Q: What does r2SCAN+D3(BJ) give for tetragonal BaAgGa₃ (space group I4mm, #107) (+1.6% biaxial strain in the (001) plane)?
A: The atomic volume is 22.9 Å^3/atom.

Q: What does LDA give for LiVOsSi (space group F-43m)?
A: The atomic volume is 12.1 Å^3/atom.

Q: What does rVV10 give for W2TiMoS8 (space group P3m1)?
A: The atomic volume is 18.8 Å^3/atom.

Task: estimate the PBEsol result for rhombohedral Sc₂InAl₂N₅ (space group R3m, #160).
Answer: atomic volume 10.3 Å^3/atom

Task: estimate the mBEEF result for tetragonal Fe₃AlSi₂ (space group P4/mmm, #123).
Answer: atomic volume 10.4 Å^3/atom

Task: estimate the optB86b-vdW result for tetragonal Ti₂PtPd (space group P4/mmm, #123).
Answer: atomic volume 15.2 Å^3/atom

Q: What does r²SCAN give for orthorhombic Ti₆Nb₂VZn₃ (space group Cmmm, #65) (+1.2% biaxial strain in the (001) plane)?
A: The atomic volume is 16.2 Å^3/atom.

Task: estimate the OFR2 result for cubic Zr₄PdPt₃Ge₄ (space group P4̄3m, #215).
Answer: atomic volume 19.2 Å^3/atom

Task: estimate the HSE06 result for Rb2KInBr4 (space group P2/m).
Answer: atomic volume 39.9 Å^3/atom

Q: What does MACE-MPA-0 (machine-learned potential) give for tetragonal Mg₃Y₄Al (space group P4/mmm, #123)?
A: The atomic volume is 26.5 Å^3/atom.

Task: estimate the r²SCAN result for orthorhombic Ca₂Ag₅AuGa₄ (space group Immm, #71).
Answer: atomic volume 19.4 Å^3/atom

Q: What does r²SCAN give for CuBC4N4 (space group P-43m)?
A: The atomic volume is 15.6 Å^3/atom.

Q: What does OFR2 give for tetragonal MgHfZn (space group I4mm, #107)?
A: The atomic volume is 18.4 Å^3/atom.

Task: estimate the r²SCAN result for Ga2Al2P3Sb (space group C2) (at 3 GPa).
Answer: atomic volume 21.5 Å^3/atom

Task: estimate the r²SCAN result for ScCuO2 (space group P-421m).
Answer: atomic volume 10.9 Å^3/atom
In the lab, ScCuO2 (P63/mmc) shows a volume of 12.78 Å³/atom (11 K, diffraction).

Task: estimate the PBEsol result for tetragonal Mg₂SnGeAs₄ (space group I4̄, #82).
Answer: atomic volume 26.1 Å^3/atom

Task: estimate the PBEsol result for orthorhombic ordered Fe₂Sb₀.₅As₀.₅ (space group Imma, #74).
Answer: atomic volume 13.9 Å^3/atom

Q: What does vdW-DF2 give for LaSeF (space group P-6m2)?
A: The atomic volume is 23.0 Å^3/atom.

Task: estimate the PET-OMat-S (machine-learned potential) result for cubic Ca₆ZrSe₈ (space group Fm3̄m, #225) (-2.4% biaxial strain in the (111) plane).
Answer: atomic volume 26.8 Å^3/atom

Task: estimate the PBEsol result for rhombohedral LuSc₃O₆ (space group R3̄, #148).
Answer: atomic volume 12.8 Å^3/atom

Task: estimate the PET-OMAD-S+D3(BJ) (machine-learned potential) result for tetragonal SrHN (space group I4mm, #107).
Answer: atomic volume 13.4 Å^3/atom

Q: What does r²SCAN give for Hf2Ti2O (space group P4/mmm)?
A: The atomic volume is 16.1 Å^3/atom.

Task: estimate the WC result for orthorhombic Cd₂Zn₂S₃Se (space group Cmm2, #35) (+3.6% uniaxial strain along [010]).
Answer: atomic volume 22.8 Å^3/atom

Task: estimate the LDA result for A7 Sb.
Answer: atomic volume 29.7 Å^3/atom
When it is measured, the volume is 30.20 Å³/atom (diffraction).